PBEsol predicts that lanthanum oxide (P6/mmm, #191) has a ΔE relative to Ia-3 of 245.0 meV per atom.

PBE predicts that Ga1 O6 Si1 Ta1 (P42nm, #102) (under an applied pressure of 7.5 GPa) has an effective mass of electrons of 0.88 mₑ.

MACE-MPA-0 (machine-learned potential) gives Sn3N4 (I-43d) a cell volume per atom of 15.5 Å3/atom.

LDA gives Mo1 Re1 S4 (P-6m2, #187) a net magnetic moment μ of 0.00 μ_B/atom.

SevenNet-0 (machine-learned potential) predicts that Li3 O12 Ta1 Te4 (P1, #1) ((001)-plane biaxial strain: -1.5%) has an E_strain of 0.756 meV per atom and a direction-averaged in-plane stress σ_ip (positive for tension) of -0.569 GPa.

HSE06 gives cubic strontium titanate ((001)-plane biaxial strain: -1.6%) a calculated VBM–CBM gap of 3.25 eV. Measurements on unstrained SrTiO3 (Pm-3m) find a band gap of 3.2 eV (powder, photoelectrochemical photocurrent spectrum).

PBE gives ordered Cd0.5Zn0.5Se (P-4m2, #115) (remark: doubtful) a total (electronic + ionic) dielectric constant of 11.9.

GFN1-xTB (tight binding) gives rutile TiO2 (P42/mnm) a cell volume per atom of 9.3 Å3/atom. Experimentally, it has a volume of 10.38 Å³/atom (diffraction).

vdW-DF-cx gives Li7 Nb1 O6 (R3, #146) ((0001)-plane biaxial strain: +2%) an orientationally averaged effective hole mass (harmonic average) of 1.242 mₑ.

PBE predicts that cesium tin(IV) iodide double perovskite (+2% uniaxial deformation along [111], cell otherwise fixed) (remark: without LO-TO splitting) has a highest phonon wavenumber at q = 0 (without LO–TO splitting) of 150 cm^-1.

Stillinger-Weber (force field) gives Zn5Se4Te (I-4m2) (+1.5% shear strain between [110] and [001]) an E_strain of 0.540 meV per atom and a shear stress τ of 0.464 GPa.

PET-OMat-S (machine-learned potential) gives MgLiBi (P4/nmm) a frequency of the lowest Γ-point optical mode (negative values denote imaginary frequencies) of 38.33 cm^-1.

r2SCAN gives hexagonal close-packed nickel (under an applied pressure of 4.5 GPa) a net magnetic moment μ of 0.72 μ_B/atom. Experimentally, Ni (fcc, Fm-3m) at ambient pressure has a saturation moment per atom of 0.6 μB.

SevenNet-l3i5+D3(BJ) (machine-learned potential) predicts that Ag1 Li1 Nb1 O6 Ta1 (R3, #146) has a frequency of the lowest Γ-point optical mode (negative values denote imaginary frequencies) of 80.13 cm^-1.

PBEsol predicts that TaNb (P4/nmm) has a cell volume per atom of 17.6 Å3/atom.

MACE-MPA-0 (machine-learned potential) predicts that Al2InN3 (Cmc21) (+3% biaxial strain in the (001) plane, other dimensions held) has a frequency of the lowest Γ-point optical mode (negative values denote imaginary frequencies) of 112.3 cm^-1.